Simulation summary

1. PtNiSi2(010) slab in Pmn2_1, 10.7 Å thick film: MACE-MPA-0 (machine-learned potential) surface energy per unit area 1.67 J m-2
2. Bi2O2Se(101) slab in I4/mmm, 3.7 Å thick film: HSEsol calculated E_g^dir 2.641 eV
3. NbWS4 in P-6m2, Cl(S) defect (next to 3 W), 6.25% Cl doping, +3% biaxial strain in the (0001) plane: GFN1-xTB (tight binding) density of states N(E) averaged over approximately E_F ± 0.4 eV 0.526 states/eV per atom
4. Janus SnSSe in P3m1, Br substituting for S, 1 in 9: SevenNet-l3i5+D3(BJ) (machine-learned potential) substitution energy E_sub -0.69 eV
5. CuPt-ordered In2AsSb(11-20) slab, 4.5 Å thick film: DFT (PBEsol) E_vac − E_VBM 4.96 eV
6. HfSiC2, (11-20) film, about 10 Å thick (on the ordered crystal's own axes), with V for the outermost Hf: r2SCAN meta-GGA E_vac − E_VBM 4.75 eV
7. AlBN2(11-20) slab in P3m1, 4.3 Å thick film: WC (remark: doubtful: it includes the strain energy of another functional's geometry) surface energy per unit area 1.56 J m-2
8. zinc-blende AlAs in F-43m, (110) surface, 22.3 Å film: RPBE (remark: doubtful: it includes the strain energy of another functional's geometry) surface energy per unit area 0.65 J m-2
9. TaWS2Se2 in P3m1, neutral V(S) defect (next to 3 W), 24-atom simulation cell: PBE+D3(BJ) average displacement of first-nearest-neighbor atoms away from the defect site -0.037 angstrom, maximum host-atom displacement Δr_max 0.042 angstrom
10. Ag3ClBr2 in P-3m1, Hg(Ag) defect (next to 3 Br and 3 Cl), site fraction 1/12: r2SCAN meta-GGA substitution energy E_sub 0.80 eV
11. Cd4Hg4Te3SSe4 in R3m: PET-OMAD-S (machine-learned potential) volume per atom 30.2 A^3/atom
12. Hf2TiNbO8 in I-4m2: MACE-MPA-0 (machine-learned potential) θ_D from elastic constants 452.3 K
13. Al3P2As(010) slab in Imm2, 11.8 Å thick film: DFT (PBE) electron affinity 4.34 eV
14. Au6AsPS6 in R3: DFT (PBEsol) E_form -0.05 eV per atom
15. MoSeTe in Cm: PBE+D3(BJ) (remark: doubtful) effective mass of electrons 0.54 m₀
16. MgZnSe2 in R-3m: DFT (PBEsol) volume per atom 19.3 A^3/atom
17. Ga3AsSb2 in P3m1: PET-OMat-S (machine-learned potential) E_form -0.18 eV per atom
18. beta-Ge3N4: MACE-MPA-0 (machine-learned potential) volume per atom 12.7 A^3/atom
19. ThNiIn in P31m, Mg substituting for In, 1 in 9: MACE-MPA-0 (machine-learned potential) substitution energy E_sub 0.57 eV
20. Mn2Co21B6 in Fm-3m: DFT (PBE) unit cell dimension a 10.41 angstrom
21. TiCu6Ni in Pmm2: DFT-LDA density of states N(E) averaged over approximately E_F ± 0.4 eV 0.698 states/eV per atom
22. α-Co2Si(100) slab, 9.8 Å thick film: r2SCAN meta-GGA magnetic moment 0.67 Bohr magnetons per atom
23. W3SeS5, atomically thin sheet: DFT (PBEsol) calculated E_gap 1.89 eV
24. HfZrO4(110) slab in I4_1/a, 5.4 Å thick film: DFT (PBE) electron affinity 2.38 eV
25. Pb3HfZrTiO9 in P3m1: DFT (PBEsol) highest Γ-point phonon frequency of the simulation cell 798.0 cm-1, mixing enthalpy with respect to P3m1 Pb3Zr2TiO9 and P3m1 Pb3Hf2TiO9 0.445 meV per atom, hole eff. mass (directional harmonic avg.) 0.670 m₀
26. ScGaN2(11-20) slab in P3m1, 8.5 Å thick film: PET-OMAD-S (machine-learned potential) surface energy per unit area 1.41 J m-2
27. orthorhombic PtSi in Pnma: DFT (PBEsol) volume per atom 14.8 A^3/atom; vs measured: volume = 14.95 Å³/atom (diffraction)
28. HfTiO4 in P-421m: DFT (PBEsol) unit cell dimension a 4.703 angstrom, lattice parameter c 6.149 angstrom, calculated density 7.088 g/cm^3, avg. NN distance r_NN 1.969 angstrom, minimum interatomic distance 1.941 angstrom; vs measured: HfTiO4 (Pbcn): density = 7.21 g/cm³
29. HfSnSe4 in I4_1/a: DFT (PBEsol) E_form -0.70 eV per atom
30. 3R-NbS2, atomically thin sheet, 3-layer: rev-vdW-DF2 density of states N(E) averaged over approximately E_F ± 0.2 eV 0.872 states/eV per atom
31. Ba2BiTaO6(010) slab in C2/m, 9.1 Å thick film: DFT (PBE) electron affinity 3.48 eV
32. AlGaN2(100) slab in P-4m2, 11.0 Å thick film: r2SCAN meta-GGA electron affinity 3.33 eV